Calculated properties

crystal & symmetry & case & measured & functional & remark & result \\
\hline
B1-phase Al₀.₆₇Sc₀.₃₃N with Zn occupying 2.08% and Si occupying 2.08% of cation sites & - & zero pressure, one Al₃₀Sc₁₆SiZnN₄₈ SQS & - & DFT-LDA & not checked against measurements & a lattice parameter 4.178 Å \\
orthorhombic MoCo₂B₄ & Immm & - & a = 3.018, b = 3.079, c = 12.57 Å (diffraction, on the paper's own axes) & r2SCAN meta-GGA & - & unit-cell parameter a 3.0121 Å; cell parameter along the b axis 3.0446 Å; unit cell dimension c 12.3658 Å \\
rutile-phase TiO₂ in which, per 12 formula units, P occupies 4 of the Ti sites and 1 Ti site is left empty & - & stress-free C2 cell, most stable atomic arrangement found, axes from the ideal rutile unit cell (a ≤ b) & - & r²SCAN+rVV10 & not checked against measurements; the rutile cell is partly reconstructed & unit cell parameter a 4.533 Å; unit-cell edge length b 4.549 Å; cell length c 3.366 Å; V/Z 33.69 Å³; maximum deviation of the cell angles from 90° 13.9 degrees \\
sphalerite-structure AlN:(Li,P) with 12.5 at.% Li and 12.5 at.% P relative to all cations & - & zero pressure, one Al₃₆Li₆P₆N₄₈ SQS & - & r2SCAN meta-GGA & not checked against measurements & a lattice parameter 4.345 Å \\
periodic (111) heterostructure of alternating BaTiO₃ and BaSnO₃ perovskite layers & - & 1 and 1 cation planes in turn, stress-free, space group Fm-3m, pseudocubic axes a ≤ b ≤ c & - & DFT-LDA & not checked against measurements & unit cell parameter a 4.010 Å; unit-cell edge length b 4.010 Å; cell length c 4.010 Å; V/Z 64.49 Å³; average bond angle at the anions bridging octahedra 180.0 degrees \\
perovskite-phase BaTiO₃ with 2 nitrogen substituted for oxygen and 1 oxygen vacancy for every 8 formula units & - & most stable configuration found, fully relaxed, P1 symmetry, pseudocubic a ≤ b ≤ c & - & r²SCAN+rVV10 & not checked against measurements & unit cell parameter a 3.971 Å; unit-cell edge length b 4.027 Å; cell length c 4.058 Å; V/Z 64.89 Å³; average bond angle at the anions bridging octahedra 170.8 degrees; maximum deviation of the cell angles from 90° 0.2 degrees \\
(Zn + Sb)-doped rutile TiO₂ (12-f.u. cell, Ti sites substituted with 2 Zn and 4 Sb) & - & lowest arrangement found, stress-free, space group Cmmm, the ideal rutile cell's axes a ≤ b & - & GGA-PBEsol & not checked against measurements & unit cell parameter a 4.641 Å; unit-cell edge length b 4.641 Å; cell length c 3.039 Å; V/Z 32.73 Å³; maximum deviation of the cell angles from 90° 0.1 degrees \\
B1-phase AlN with Be occupying 25% and Ge occupying 25% of cation sites & - & zero pressure, one Al₂₄Be₁₂Ge₁₂N₄₈ SQS & - & r2SCAN meta-GGA & not checked against measurements & a lattice parameter 4.057 Å \\
zinc blende Zn0.67Mg0.33O with Sc on 8.33% of the cation sites and compensating vacancies on 4.17% of the cation sites & - & stress-free, one quasi-random Zn26Mg16Sc4O48 cell & - & DFT-LDA & not checked against measurements & a lattice parameter 4.526 Å \\
(Be, Ge) co-doped layered hexagonal GaN with 25% Be and 25% Ge on the cation sites, layers held flat & - & zero pressure, one Ga₂₄Be₁₂Ge₁₂N₄₈ SQS & - & GGA-PBEsol & not checked against measurements & a lattice parameter 3.168 Å; c-axis length 4.798 Å \\
polar orthorhombic (Pca21) Hf0.5Zr0.5O2 with Sc on 12.5% of the cation sites and Mo on 6.25% of the cation sites & - & stress-free, one quasi-random Hf13Zr13Sc4Mo2O64 cell & - & HSE06 hybrid DFT & not checked against measurements & a lattice parameter 5.274 Å; cell parameter b 5.033 Å; c-axis length 5.064 Å \\
perovskite SrZrO3 with 1 Ta for Zr and 1 N for O in 8 formula units & - & lowest arrangement found, stress-free, space group P1, pseudocubic axes a ≤ b ≤ c & - & GGA-PBEsol & not checked against measurements & unit cell parameter a 4.065 Å; unit-cell edge length b 4.074 Å; cell length c 4.105 Å; V/Z 67.99 Å³; average bond angle at the anions bridging octahedra 156.1 degrees; maximum deviation of the cell angles from 90° 0.4 degrees \\
Zr-doped layered hexagonal Al₀.₇₅Sc₀.₂₅N with charge-compensating cation vacancies (Zr on 6.25%, vacancies on 2.08% of cation sites), layers held flat & - & pinned to the wurtzite polymorph's (0001) surface mesh, biaxial in-plane strain of +3%, cation disorder from a single Al₃₂Sc₁₂Zr₃N₄₈ SQS & - & r2SCAN meta-GGA & not checked against measurements & a lattice parameter 3.377 Å; c-axis length 4.380 Å \\
polar Pca2₁ HfO₂ with cation-site fractions of 6.25% Sc and 6.25% V & - & zero pressure, one Hf₂₈Sc₂V₂O₆₄ SQS & - & HSE06 hybrid DFT & not checked against measurements & a lattice parameter 5.295 Å; cell parameter b 5.010 Å; c-axis length 5.057 Å \\
Ga-doped rutile TiO₂ with 2 Ga replacing Ti and 1 O vacancy per 8 formula units & - & film orientation: (101), in-plane lattice: clamped to SnO₂, space group: P1, configuration: lowest in energy found, axes: ideal rutile cell & - & GGA-PBEsol & not checked against measurements; for one orientation of the dopants; the film keeps a shear from its dopants' order & unit cell parameter a 4.737 Å; unit-cell edge length b 4.772 Å; cell length c 2.949 Å \\
(Zr, Li)-codoped rock-salt MgO (2 Zr and 4 Li replacing Mg, 16 formula units) & - & stress-free C2/m structure, most stable ordering found, pseudocubic frame with a ≤ b ≤ c & - & DFT-LDA & not checked against measurements & unit cell parameter a 4.202 Å; unit-cell edge length b 4.210 Å; cell length c 4.210 Å; V/Z 18.62 Å³; maximum deviation of the cell angles from 90° 0.2 degrees \\
B1-phase AlN with Ca occupying 25% and Sn occupying 25% of cation sites & - & zero pressure, one Al₂₄Ca₁₂Sn₁₂N₄₈ SQS & - & r²SCAN+rVV10 & not checked against measurements & a lattice parameter 4.442 Å \\
layered hexagonal (held flat) AlN with Ca on 16.7% of the cation sites and Zr on 16.7% of the cation sites & - & clamped to the wurtzite phase's (0001) plane at -2% biaxial strain, one quasi-random Al32Ca8Zr8N48 cell & - & DFT-LDA & not checked against measurements & a lattice parameter 3.219 Å; c-axis length 4.692 Å \\
a (001) superlattice of anatase TiO2 and HfO2 & - & 5 and 1 cation planes in turn, stress-free, space group C2221, the ideal anatase cell's axes a ≤ b & - & DFT-LDA & not checked against measurements & unit cell parameter a 3.776 Å; unit-cell edge length b 3.776 Å; cell length c 9.639 Å; V/Z 34.36 Å³ \\
sphalerite-structure AlN:(Li,Ta) with 8.33 at.% Li and 8.33 at.% Ta relative to all cations & - & zero pressure, one Al₄₀Li₄Ta₄N₄₈ SQS & - & DFT-LDA & not checked against measurements & a lattice parameter 4.391 Å \\
layered hexagonal (held flat) GaN with In on 16.7% of the cation sites & - & clamped to the wurtzite phase's (0001) plane at -3% biaxial strain, one quasi-random Ga40In8N48 cell & - & DFT-LDA & not checked against measurements & a lattice parameter 3.114 Å; c-axis length 5.937 Å \\
Ca-substituted ZnO in the layered hexagonal phase, kept flat, with Ca at 25% cation-site occupancy & - & pinned to the wurtzite polymorph's (0001) surface mesh, biaxial in-plane strain of -3%, cation disorder from a single Zn₃₆Ca₁₂O₄₈ SQS & - & r²SCAN+rVV10 & not checked against measurements & a lattice parameter 3.269 Å; c-axis length 5.451 Å \\
hexagonal InN & P6₃mc & wurtzite phase & - & RPBE & - & unit-cell parameter a 3.610 Å; unit cell dimension c 5.835 Å \\
(Si, C)-codoped zb-AlN (Si on 4.17% of cation sites, C on 4.17% of anion sites) & - & zero pressure, one Al₄₆Si₂C₂N₄₆ SQS & - & r2SCAN meta-GGA & not checked against measurements & a lattice parameter 4.371 Å \\